DFT results

formula; space group; case; functional; remark; result; expt.
tetraiodosilane (SiI₄); #205; -; SCAN; -; unit-cell parameter a 12.174 angstrom; a = 11.99 Å (cubic, X-ray diffraction)
CaFe2O4-type strontium indate; -; -; vdW-DF-cx; -; computed bandgap 1.98 eV; band gap 3.6 eV (tunnel structure)
PdPb2; I4/mcm; -; revPBE; -; "unit-cell parameter a 7.076 angstrom; c 5.991 angstrom"; a = 6.865, c = 5.844 Å (C16)
ilmenite nickel(II) titanate; -; -; PBE0; -; "unit-cell parameter a 5.021 angstrom; c 13.784 angstrom"; a = 5.039, c = 13.811 Å (ilmenite type)
chalcopyrite ZnGeAs2; I-42d; -; DFT-LDA; -; "longitudinal velocity of sound 4.87 km s⁻¹; transverse sound velocity 2.79 km s⁻¹; Debye characteristic temperature 328 K"; transverse speed of sound 2.73 km/s, Debye temperature 263 K (from elastic constants)
Cs₄Ge(P₂Se₆)₂; #29; -; DFT (PBEsol); it relaxed far from the starting structure; computed minimum direct energy gap 1.40 eV; -
lanthanum copper oxytelluride (LaCuOTe); #129; using the r²SCAN-relaxed structure; an optimally tuned hybrid with spin-orbit coupling; -; computed bandgap 2.30 eV; band gap 2.4 eV (powder, optical measurement)
gallium(III) nitride (GaN); -; -; HSEsol; -; static dielectric constant ε_0 9.4; static permittivity 8.9 (300 K)